DFT-PBEsol run on Ge1 O8 Si2 Sn1 [Imm2], +1% biaxial strain in the (001) plane finished: mean atomic volume = 9.5 Å³ per atom
DFT-PBE run on Hf1 Mg1 O7 Si2 [C2], -2.4% biaxial strain in the (010) plane finished: mean atomic volume = 11.5 Å³ per atom
DFT-r2SCAN run on InAl5N6 (indium aluminum nitride) [Cm] finished: mean atomic volume = 11.2 Å³ per atom
SevenNet-l3i5 (machine-learned potential) run on cubic CdTe finished: mean atomic volume = 36.4 Å³ per atom [experiment: volume = 34.01 Å³/atom (diffraction)]
DFT (LDA) run on ZnHgI4 [P-4m2], -0.8% uniaxial strain along [100] finished: mean atomic volume = 35.8 Å³ per atom
DFT-r2SCAN run on Cu-Al compound CuAl5 [Pmmn], at 1.5 GPa finished: mean atomic volume = 14.9 Å³ per atom
MACE-MPA-0 (machine-learned potential) run on orthorhombic NiGe [Pnma] finished: mean atomic volume = 13.7 Å³ per atom [experiment: volume = 13.40 Å³/atom (diffraction)]
DFT-PBEsol run on B2 ZnAu [Pm-3m] finished: mean atomic volume = 15.4 Å³ per atom [experiment: volume = 15.58 Å³/atom (diffraction)]
SevenNet-0 (machine-learned potential) run on Li3Te4TaO12 [P1], -2.25% biaxial strain in the (001) plane finished: mean atomic volume = 14.4 Å³ per atom
DFT-PBE run on omega-Ti finished: mean atomic volume = 17.2 Å³ per atom [experiment: Ti (P63/mmc): volume = 17.64 Å³/atom (diffraction)]
DFT-PBEsol run on Al1 O7 Sc1 Si2 [C2] finished: mean atomic volume = 10.5 Å³ per atom
DFT-PBEsol run on KNaVF6 (potassium sodium vanadium fluoride) [F-43m], +2% biaxial strain in the (001) plane finished: mean atomic volume = 16.0 Å³ per atom
PBE+D3(BJ) run on ordered Mg0.5Cd0.5Te [P-4m2], +2.4% uniaxial strain along [001] finished: mean atomic volume = 34.5 Å³ per atom
DFT-PBE run on C1 Hf4 N4 Ti1 [R3m] finished: mean atomic volume = 11.4 Å³ per atom
DFT (LDA) run on Li2 O3 Te1 [Cc] finished: mean atomic volume = 11.7 Å³ per atom [experiment: Li2 O3 Te1 (C2/m): volume = 27.53 Å³/atom (diffraction)]
PET-MAD-S 1.6 (machine-learned potential) run on SnZnSe2 (tin zinc selenide) [R-3m] finished: mean atomic volume = 22.7 Å³ per atom
DFT-r2SCAN run on B2 TaRu [Pm-3m] finished: mean atomic volume = 15.8 Å³ per atom [experiment: volume = 16.19 Å³/atom (diffraction)]
DFT-PBE run on CoAuTe4 (cobalt gold telluride) [P2_1/c] finished: mean atomic volume = 24.9 Å³ per atom
DFT-PBE run on Li2Co3VO8 (lithium cobalt vanadium oxide) [R-3m] finished: mean atomic volume = 9.4 Å³ per atom
AM05 run on Co1 Ge2 Ni3 Si2 [Pm] finished: mean atomic volume = 12.4 Å³ per atom
DFT-PBE run on Ti2Nb3VN6 [Cm], -3% biaxial strain in the (001) plane finished: mean atomic volume = 9.8 Å³ per atom
DFT-PBEsol run on TbTe2 [P4/nmm] finished: mean atomic volume = 28.2 Å³ per atom
Stillinger-Weber (force field) run on ordered Hg0.5Zn0.5Te [R3m] finished: mean atomic volume = 30.9 Å³ per atom
DFT-PBEsol run on NbWMoSi6 (niobium tungsten molybdenum silicide) [Fmm2], -0.8% biaxial strain in the (001) plane finished: mean atomic volume = 13.5 Å³ per atom
DFT-r2SCAN run on Ca2TiSnO6 (calcium titanium tin oxide) [P4/mmm] finished: mean atomic volume = 12.2 Å³ per atom
PBE+D3(BJ) run on ordered InSe0.75S0.25 [R3m] finished: mean atomic volume = 28.5 Å³ per atom
SevenNet-l3i5 (machine-learned potential) run on beta-quartz GeO2 finished: mean atomic volume = 16.8 Å³ per atom [experiment: GeO2 (P42/mnm): volume = 9.22 Å³/atom (diffraction)]
DFT-PBE run on WO3 [Cmcm], +2.4% biaxial strain in the (010) plane finished: mean atomic volume = 14.8 Å³ per atom [experiment: unstrained WO3 (P21/c): volume = 13.22 Å³/atom (diffraction)]
PET-OMAD-S (machine-learned potential) run on InCu3O2 (indium copper oxide) [R-3m] finished: mean atomic volume = 15.3 Å³ per atom
DFT-PBEsol run on Nb2TiWO8 (niobium titanium tungsten oxide) [Cm], -1.5% uniaxial strain along [001] finished: mean atomic volume = 12.4 Å³ per atom
PET-MAD-S 1.6 (machine-learned potential) run on Al7 B1 P8 [R3m] finished: mean atomic volume = 19.4 Å³ per atom
PBEsol+D3 run on ordered GaSe0.5S0.5 [P6_3mc], +1% uniaxial strain along [1-100] finished: mean atomic volume = 22.5 Å³ per atom